DFT results

[DFT (r2SCAN)] carborundum (space group P3m1, No. 156): theoretical widest gap near the Fermi level = 2.122 eV, theoretical gap between filled and empty levels = 2.122 eV; vs experiment: SiC (6H, P63mc): band gap 3.02 eV (298 K)
[DFT (PBEsol)] germanium(IV) nitride (space group I-43d, No. 220), neutral F(i), supercell size: 28 atoms: theoretical widest gap near the Fermi level = 1.533 eV, theoretical gap between filled and empty levels = 0.000 eV
[HSE06@PBE] NbTaO5 (space group Cm, No. 8), neutral V(O) (site 2 of 4), supercell size: 28 atoms: theoretical widest gap near the Fermi level = 2.971 eV
[WC] GeSi2N4 (space group P21/m, No. 11), Bi(Si) (site 2 of 2), 1/8 substitution: theoretical widest gap near the Fermi level = 0.959 eV, theoretical gap between filled and empty levels = 0.000 eV
[DFT (PBE)] ordered MgS0.5Se0.5 (space group R-3m, No. 166), neutral Se(S), supercell size: 28 atoms: theoretical widest gap near the Fermi level = 1.937 eV, theoretical gap between filled and empty levels = 1.937 eV
[hybrid DFT (HSE06)] Zn5CdO6 (space group P3m1, No. 156), Cu(Zn) (site 1 of 5), 1/15 substitution: theoretical widest gap near the Fermi level = 1.194 eV, theoretical gap between filled and empty levels = 0.000 eV, net spin moment of the cell = 1 μB, largest spin moment on one atom = 0.640 μB
[hybrid DFT (HSE06)] zinc aluminate (space group I41/amd, No. 141): theoretical widest gap near the Fermi level = 5.936 eV, theoretical gap between filled and empty levels = 5.936 eV
[PBE0] Mg2Zn4S3Te3 (space group P3m1): theoretical widest gap near the Fermi level = 2.320 eV, theoretical gap between filled and empty levels = 2.320 eV
[DFT (PBEsol)] PbCaS2 (space group R-3m, No. 166), Bi(S), 1/14 substitution: theoretical widest gap near the Fermi level = 1.179 eV, theoretical gap between filled and empty levels = 0.000 eV
[DFT (LDA)] willemite-II trisilicon tetranitride: theoretical widest gap near the Fermi level = 3.924 eV, theoretical gap between filled and empty levels = 3.924 eV; vs experiment: Si3N4 (amorphous): band gap 5.0 eV (298 K)
[PBEsol+D3(BJ)] Zn3SeTe2 (space group I-4m2, No. 119), neutral V(Te), supercell size: 30 atoms: theoretical widest gap near the Fermi level = 1.454 eV, theoretical gap between filled and empty levels = 1.454 eV
[revPBE] strontium dihydride (space group Fm-3m, No. 225), neutral V(H), supercell size: 24 atoms (remark: doubtful: the moment doesn't fit the electron count, so bands are partly filled on this k-mesh): theoretical widest gap near the Fermi level = 1.438 eV, theoretical gap between filled and empty levels = 0.000 eV
[DFT (r2SCAN)] Ba2LaTaO6 (space group R-3), neutral O vacancy, 30-atom cell: theoretical widest gap near the Fermi level = 2.994 eV, theoretical gap between filled and empty levels = 0.511 eV
[DFT (LDA)] ordered Mg0.4Cd0.6O (space group C2/m, No. 12): theoretical widest gap near the Fermi level = 0.490 eV, theoretical gap between filled and empty levels = 0.490 eV
[HSE03] ordered Zr0.5Ti0.5O2 (space group Pmma, No. 51), Nb(Ti), 25% Nb substitution: theoretical widest gap near the Fermi level = 3.190 eV, theoretical gap between filled and empty levels = 0.000 eV; vs experiment: undoped Zr0.5Ti0.5O2 (alloy, Pbcn): band gap 3.65 eV (diffuse reflectance at room temperature)
[HSE06@PBE] NaBH8O7 (space group P-1, No. 2), neutral V(O) (site 5 of 7), supercell size: 34 atoms: theoretical widest gap near the Fermi level = 6.338 eV, theoretical gap between filled and empty levels = 6.338 eV
[PBE0@PBE] Ge5SiAsP5, freestanding sheet: theoretical widest gap near the Fermi level = 2.908 eV, theoretical gap between filled and empty levels = 2.908 eV
[DFT (PBEsol)] ScGaAl2N4 (space group P3m1), neutral N vacancy (next to 3 Ga and 1 Sc), 32-atom cell: theoretical widest gap near the Fermi level = 0.962 eV, theoretical gap between filled and empty levels = 0.000 eV
[GFN1-xTB (tight binding)] B6P5As (space group Cm, No. 8), S(P) (site 4 of 5), 1/15 substitution: theoretical widest gap near the Fermi level = 1.972 eV, theoretical gap between filled and empty levels = 0.000 eV
[AM05] zinc-blende CdS (space group F-43m): theoretical widest gap near the Fermi level = 1.264 eV, theoretical gap between filled and empty levels = 1.264 eV; vs experiment: band gap 2.42 eV (sphalerite, 298 K)
[DFT (r2SCAN)] AgCrSe2 (space group R3m): theoretical widest gap near the Fermi level = 0.477 eV, theoretical gap between filled and empty levels = 0.477 eV; vs experiment: band gap 0.5 eV (ordered layered phase, single crystal, optical conductivity from reflectivity)
[DFT (PBE)] Cd5S3Se2 (space group R3m), neutral S vacancy (site 1 of 3), 30-atom cell: theoretical widest gap near the Fermi level = 0.777 eV, theoretical gap between filled and empty levels = 0.777 eV
[PBE0] ordered Hf0.5Ti0.5O2 (space group C2/m, No. 12): theoretical widest gap near the Fermi level = 5.591 eV, theoretical gap between filled and empty levels = 5.591 eV; vs experiment: Hf0.5Ti0.5O2 (orthorhombic, Pbcn): optical gap 3.42 eV (film, annealed, indirect allowed transition, XPS Hf:Ti 0.38:0.62, optical absorption)
[hybrid DFT (HSE06)] CaF2 (space group Fm-3m), Se substituting for F, 1 in 16: theoretical widest gap near the Fermi level = 4.859 eV, theoretical gap between filled and empty levels = 1.150 eV, net spin moment of the cell = 1 μB, largest spin moment on one atom = 0.523 μB; vs experiment: undoped CaF2 (Fm-3m): band gap 12.0 eV (298 K)